DFT results

Li7Mg in P-6m2, No. 187, +0.8% biaxial strain in the (0001) plane by MEAM (force field) -> volume 21 A^3/atom
Ti2GeO6 in C222, No. 21 by DFT (PBEsol) -> volume 19 A^3/atom
FePdAgIn in F-43m, No. 216, at 4 GPa by DFT (PBE) -> volume 16 A^3/atom
Co2WMoO8 in P2 by SevenNet-l3i5 (machine-learned potential) -> volume 11 A^3/atom
InCu3O2 in R-3m, +3.6% biaxial strain in the (0001) plane by PW91 -> volume 17 A^3/atom
ordered Sn0.25Si0.75O2 in R3m, No. 160 by MACE-MPA-0+D3(BJ) (machine-learned potential) -> volume 20 A^3/atom
Ruddlesden-Popper Ba2ZrO4 by DFT (PBE) -> volume 17 A^3/atom [observed: volume 17.16 Å³/atom (diffraction)]
Co2RhNiP2 in P-62m, No. 189, at 15 GPa by DFT (PBE) -> volume 11 A^3/atom
RuCo3Si8 in C2/m, No. 12 by PET-OMat-S (machine-learned potential) -> volume 14 A^3/atom
Ge5SiP6 in Cm, +2.4% uniaxial strain along [100] by PET-OMAD-S+D3(BJ) (machine-learned potential) -> volume 19 A^3/atom
PbGeSi2O8 in P3m1, No. 156 by MACE-MPA-0 (machine-learned potential) -> volume 21 A^3/atom
LaNbO4 in P2/c, No. 13 by DFT (PBEsol) -> volume 13 A^3/atom [observed: LaNbO4 (C2/c): volume 13.95 Å³/atom (diffraction)]
Zr4NbO10 in Immm, No. 71 by r2SCAN+D3(BJ)-ATM -> volume 11 A^3/atom
NbW3Se6Te2 in Pm, No. 6, +1.6% uniaxial strain along [010] by optB88-vdW -> volume 24 A^3/atom
Sr2Cu3O5 in Immm, No. 71, -2% biaxial strain in the (100) plane by DFT (PBEsol) -> volume 12 A^3/atom
Ga4PAs3 in Amm2 by GFN1-xTB (tight binding) -> volume 24 A^3/atom
BaSrHfZrO6 in Pmmm, No. 47 by DFT (PBE) -> volume 15 A^3/atom
AuCu3-type YTl3 in Pm-3m, No. 221 by PET-OMAD-S (machine-learned potential) -> volume 26 A^3/atom [observed: volume 25.63 Å³/atom (diffraction)]
Mo2Cu in Fm-3m, No. 225 by DFT (PBE) -> volume 16 A^3/atom
MgAg3 in I4/mmm, No. 139 by DFT-LDA -> volume 16 A^3/atom [observed: MgAg3 (Pm-3m): volume 17.34 Å³/atom (diffraction)]
Fe2Co3Au3 in Pmmm by DFT (PBE) -> volume 14 A^3/atom
Na2CdPbO4 in I-4m2, No. 119, at 3 GPa by PET-OMat-S (machine-learned potential) -> volume 13 A^3/atom
simple cubic As by r2SCAN meta-GGA -> volume 20 A^3/atom [observed: As (R-3m): volume 21.53 Å³/atom (diffraction)]
PbAs2S4 in Pnma, No. 62, +1.5% biaxial strain in the (010) plane by PET-OMat-S (machine-learned potential) -> volume 24 A^3/atom [observed: unstrained PbAs2S4 (Pnma): volume 23.16 Å³/atom (diffraction)]